At the MACE-MPA-0 (machine-learned potential) level, Y3IrAl3SnGe [P-6] (-0.75% uniaxial strain along [11-20]) shows an energy relative to the unstrained cell of 0.339 meV/atom and a uniaxial stress, positive in tension of -0.696 GPa.
According to DFT (PBEsol), AlAuNiPd₃ [P6̄m2] has a volume of 14.4 Å³/atom.
According to r²SCAN-L, Hf3ZrC2S2 [P3m1] has a density of states within about 0.4 eV of the Fermi level of 0.215 states/eV per atom.
According to DFT (r2SCAN), ScRh4In3 [Pmmm] (+3% uniaxial strain along [010], other dimensions held) has a mean distance to the nearest neighbour of 2.774 Å, a shortest distance from Rh to its first shell of neighbours of 2.765 Å and a longest distance from Rh to its first shell of neighbours of 3.357 Å.
According to DFT (r2SCAN), Pt3HgIn2 [P4/mmm] (+1.5% biaxial strain in the (001) plane) has a strain normal to the (001) plane of -2.575 %.
At the r²SCAN+D3(BJ) level, AgBaNaSe₂ [Cmme] shows a mean electron effective mass of 0.19 m_e.
According to DFT (PBEsol), ordered Mg₀.₂₅Zn₀.₇₅S₀.₅Se₀.₅ [R3m] has a density of 4.243 g/cm³, a mean distance to the nearest neighbour of 2.376 Å, a lattice constant a of 3.938 Å, a lattice constant c of 38.68 Å and a mean distance from the Zn site to its 4 nearest neighbours of 2.399 Å.
At the SOGGA level, Pt₅RhRu₄ [P4/mmm] (remark: doubtful: it includes the strain energy of another functional's geometry) shows a formation energy of 0.05 eV/atom.
At the DFT (r2SCAN) level, ordered Ba₀.₅Sr₀.₅CoRh₂In₄ [P2/m] shows a volume of 21.6 Å³/atom.
According to DFT (PBEsol), antifluorite Mg₂Pb (remark: doubtful) has a density of states within about 0.2 eV of the Fermi level of 0.088 states/eV per atom.
According to DFT (PBEsol), Pt4Ni5 [I4/m] has a net magnetic moment of 0.50 μB/atom.
At the MACE-MPA-0 (machine-learned potential) level, Co₂Ni₂PbU [Imm2] shows a formation energy of 0.02 eV/atom.
According to OFR2, Sc5RhAu4 [P4/mmm] has a density of states within about 0.2 eV of the Fermi level of 0.676 states/eV per atom.
According to TASK, Pb₂S₂SnTe [P3m1] has a theoretical band gap of 1.09 eV.
At the hybrid DFT (HSE06) level, anti-NiAs-type NNb (1.5 GPa) shows a volume of 10.6 Å³/atom. Experimentally, NNb (P63/mmc) at ambient pressure has a volume of 10.55 Å³/atom (diffraction).
According to PET-OMat-S (machine-learned potential), Mo₃Nb₄Ru₂ [P3̄m1] has a formation energy of -0.14 eV/atom.
According to MACE-MPA-0 (machine-learned potential), GaO₃Sb [Cm] has a bulk modulus of 66 GPa.
At the r²SCANh level, CdI₆K₂Sn [R3] (+1% (0001) biaxial strain) shows a theoretical band gap of 2.00 eV.
At the TM level, Mn₃Ni [I4/mmm] shows a density of states within about 0.2 eV of the Fermi level of 0.775 states/eV per atom, a spin polarisation near the Fermi level of 0.59 % and a largest spin moment on one atom of 2.159 μB.
According to r²SCAN+D3(BJ), C8H18N2Te4 [C2/m] (at 0.5 GPa) (remark: without LO-TO splitting) has a highest zone-center phonon frequency of 3120 cm-1.
At the SG4 level, Ba2In3GaO8 [P3] shows a theoretical band gap of 1.65 eV.
According to DFT (PBEsol), Ba5Sb2OTe [P4/mmm] has a volume of 37.1 Å³/atom.
At the r²SCAN0 level, ordered In₀.₃₇₅Ga₀.₁₂₅Al₀.₅Sb₀.₁₂₅As₀.₈₇₅ [Pm] shows a theoretical band gap of 1.69 eV.
According to DFT (PBEsol), Li2HCl [R-3m] (+3% biaxial strain in the (0001) plane) (remark: without LO-TO splitting) has a highest zone-center phonon frequency of 729 cm-1.
According to DFT (PBEsol), Hf₃O₁₀Sr₄ [I4/mmm] (-1% (110) biaxial strain) has a volume of 14.1 Å³/atom.
At the DFT (r2SCAN) level, ordered Mg₀.₄Hg₀.₆Te [I4̄m2] (+1.6% (001) biaxial strain) shows a hole mass (harmonic mean over directions) of 0.178 m_e, an energy relative to the unstrained cell of 2.056 meV/atom and a mean in-plane stress, positive in tension of 0.586 GPa.
According to TM, B₄MgSi [Immm] (remark: doubtful: it includes the strain energy of another functional's geometry) has an energy relative to the P6/mmm order of -7.261 meV/atom.
At the mTASK level, Br₄CdNa₂ [Cmmm] (uniaxial strain ε = -1.5% along [001]) shows a median energy of the optical transitions of 11.85 eV.
According to DFT (PBEsol), AlCaIrTi [P4₂22] has a formation energy of -0.32 eV/atom.
At the DFT (r2SCAN) level, CaO₆RaSbSc [F4̄3m] shows a volume of 13.6 Å³/atom.
At the SevenNet-0 (machine-learned potential) level, Na₃O₄P [I4̄2m] shows a volume of 14.0 Å³/atom.
At the RPA@r²SCAN level, Ta2Au2C [R-3m] shows a formation energy of -0.39 eV/atom.